Calculated properties

Formula	Space group	Case	Theory	Volume [Å3/atom]	experiment
tetragonal La₂SbO₂	I4/mmm, #139	-	SevenNet-l3i5 (machine-learned potential)	23.2	-
monoclinic CdHg₅Se₂Te₄	Cm, #8	pressure: 3 GPa	r2SCAN meta-GGA	31.4	-
orthorhombic K₃H₂F	Immm, #71	pressure: 4.5 GPa	r2SCAN meta-GGA	17.8	-
tetragonal LiNi₂P₂	I4/mmm, #139	+3% equibiaxial strain in (001)	r2SCAN meta-GGA	13.2	unstrained LiNi2P2 (I4/mmm): volume = 13.04 Å³/atom (diffraction)
MgHg3O4	P-43m	-	HSE06 hybrid DFT	16.0	-
orthorhombic SiTe₂ (silicon ditelluride)	Ibam, #72	-0.75% equibiaxial strain in (001)	vdW-DF-cx	31.7	-
AuCuHgSiS4	I-4	-	GGA-PBEsol	20.0	-
orthorhombic MgCdInBi	Pmmm, #47	-0.8% axial strain in the [001] direction	r2SCAN+SOC	25.6	-